Simulation summary

compound	symmetry	method	mean atomic volume [Å³/atom]	experimental value
orthorhombic SiSe	No. 36	r²SCAN+rVV10	24.4	-
orthorhombic WNi$_{2}$	No. 71	r2SCAN meta-GGA	12.1	-
triclinic BaSrCeHfO$_{6}$	No. 2	r2SCAN meta-GGA	15.4	-
monoclinic NaCrF$_{4}$	No. 14	r²SCAN+U	12.4	volume = 12.66 Å³/atom (diffraction)
orthorhombic FeVO$_{4}$	No. 63	r2SCAN meta-GGA	11.8	volume = 11.86 Å³/atom (diffraction)
rock-salt SrO	-	r²SCANh	17.1	volume = 14.99 Å³/atom (diffraction)
beta-zinc tetraborate	-	r2SCAN meta-GGA	7.5	-
triclinic Gd$_{3}$CuO$_{6}$	No. 2	r²SCAN+U	13.4	-
orthorhombic Ru$_{3}$Al$_{2}$Si$_{4}$	No. 63	r2SCAN meta-GGA	14.0	-
cubic Sr$_{4}$Bi$_{3}$	No. 220	r2SCAN meta-GGA	37.6	volume = 36.81 Å³/atom (diffraction)
orthorhombic Sr$_{2}$PtO$_{3}$	No. 71	r2SCAN meta-GGA	15.2	-
monoclinic Bi$_{5}$ScO$_{9}$	No. 8	r²SCAN+rVV10	15.9	-